Simulation summary

With HSE06+D3, we obtain for rhombohedral BiAsS$_{3}$ in R3m, rhombohedral a theoretical smallest valence-to-conduction band gap at the same k-point of 1.397 eV.
With GW (G0W0 from PBE), we obtain for monoclinic Ba$_{3}$Sc$_{2}$Bi$_{4}$ in C2/m, monoclinic (under biaxial strain of +1.5% in the (100) plane, other dimensions fixed) a theoretical smallest valence-to-conduction band gap at the same k-point of 1.160 eV.
Calculations on monoclinic Li$_{2}$CdSiS$_{3}$Te in Cm, monoclinic with DFT-r2SCAN yield a theoretical smallest valence-to-conduction band gap at the same k-point of 2.368 eV.
Calculations on beta-zinc pyrovanadate (under biaxial strain of -4.5% in the (001) plane, other dimensions fixed) with DFT-HSE06 yield a theoretical smallest valence-to-conduction band gap at the same k-point of 4.012 eV and a hole effective mass (harmonic mean over directions) of 1.639 mₑ.
Calculations on Ba3CaW2O6F8 in P1 with r²SCAN0 yield a theoretical smallest valence-to-conduction band gap at the same k-point of 6.394 eV.
Calculations on K2NiF4-type Ca2GeO4 in I4/mmm (+1.5% uniaxial strain along [110]) with DFT (LDA) yield a theoretical smallest valence-to-conduction band gap at the same k-point of 3.874 eV.
Calculations on beta-silver orthovanadate with M06-2X yield a theoretical smallest valence-to-conduction band gap at the same k-point of 5.513 eV.
Calculations on trigonal Ga$_{5}$Al$_{3}$Te$_{3}$Se$_{5}$ in P3m1, trigonal with GW (G0W0 from r²SCAN) yield a theoretical smallest valence-to-conduction band gap at the same k-point of 1.660 eV.
Calculations on LiNbO3-type lithium tantalate (+1.12% [0001]/[11$\bar{2}$0] shear strain) with DFT-HSE06 yield a theoretical smallest valence-to-conduction band gap at the same k-point of 5.322 eV, an E(ε) − E(0) of 0.399 meV atom⁻¹ and a shearing stress of 1.123 GPa. Experiment gives unstrained LiTaO3 (R3c) a smallest direct gap of 4.9 eV (298 K).
Calculations on tetragonal RuIn$_{3}$ in P4$_{2}$/mnm, tetragonal (under biaxial strain of +1.5% in the (110) plane) with B3PW91 yield a theoretical smallest valence-to-conduction band gap at the same k-point of 1.396 eV.
With r²SCAN+D3(BJ), we obtain for triclinic Sn$_{6}$H$_{16}$O$_{4}$P$_{2}$ in P$\bar{1}$, triclinic a theoretical smallest valence-to-conduction band gap at the same k-point of 2.560 eV.
Calculations on cubic potassium niobate in Pm$\bar{3}$m, cubic (at 8 gigapascals) with DFT-r2SCAN yield a theoretical smallest valence-to-conduction band gap at the same k-point of 2.707 eV.
Calculations on tetragonal cesium hexafluoroaluminate in I4/mmm, tetragonal with r²SCAN0 yield a theoretical smallest valence-to-conduction band gap at the same k-point of 8.976 eV.
With HSE06+D3(BJ), we obtain for C4H9NO4Se in Pc (at 3 GPa) a theoretical smallest valence-to-conduction band gap at the same k-point of 5.093 eV and a hole effective mass (harmonic mean over directions) of 1.554 mₑ.
With DFT-HSE06, we obtain for SnGeO4 in Cmmm (+2.4% biaxial strain in the (100) plane) a theoretical smallest valence-to-conduction band gap at the same k-point of 2.493 eV.
With MN15, we obtain for triclinic BaSrCu$_{2}$O$_{8}$ in P1, triclinic a theoretical smallest valence-to-conduction band gap at the same k-point of 4.225 eV.
With TASK, we obtain for trigonal Mg$_{4}$Zn$_{4}$S$_{7}$Se in P3m1, trigonal (under biaxial strain of +3% in the (10$\bar{1}$0) plane) a theoretical smallest valence-to-conduction band gap at the same k-point of 3.372 eV.
Calculations on monoclinic C$_{7}$H$_{5}$P in Pc, monoclinic with GW (G0W0 from HSE06) yield a theoretical smallest valence-to-conduction band gap at the same k-point of 5.801 eV.
Calculations on triclinic C$_{6}$H$_{14}$N$_{4}$O$_{4}$Se$_{2}$ in P$\bar{1}$, triclinic with HSE06+D3(BJ) yield a theoretical smallest valence-to-conduction band gap at the same k-point of 3.263 eV.
Calculations on NaGaTe2 in P-4m2 (+0.5% biaxial strain in the (001) plane) with DFT-r2SCAN yield a theoretical smallest valence-to-conduction band gap at the same k-point of 0.768 eV.
Calculations on tetragonal MgCd$_{2}$S$_{2}$Se in I4mm, tetragonal with DFT-HSE06 yield a theoretical smallest valence-to-conduction band gap at the same k-point of 2.333 eV.
With DFT-HSE06, we obtain for cubic SnHg$_{3}$S$_{4}$ in P$\bar{4}$3m, cubic (under biaxial strain of +2% in the (001) plane, other dimensions fixed) a theoretical smallest valence-to-conduction band gap at the same k-point of 1.637 eV, an E(ε) − E(0) of 7.297 meV atom⁻¹ and a half-trace of the in-plane stress tensor (compression negative) of 2.015 GPa.
With DD-r²SCANH, we obtain for cubic KTaN$_{2}$ in Fd$\bar{3}$m, cubic a theoretical smallest valence-to-conduction band gap at the same k-point of 2.856 eV. In experiments on KTaN2 (Pbca), the band gap is 2.5 eV (powder, diffuse reflectance).
Calculations on trigonal Ti$_{3}$Si$_{5}$C$_{8}$ in P3m1, trigonal (constrained to the Zr$_{3}$Si$_{5}$C$_{8}$ lattice) with HSEsol yield a theoretical smallest valence-to-conduction band gap at the same k-point of 1.858 eV.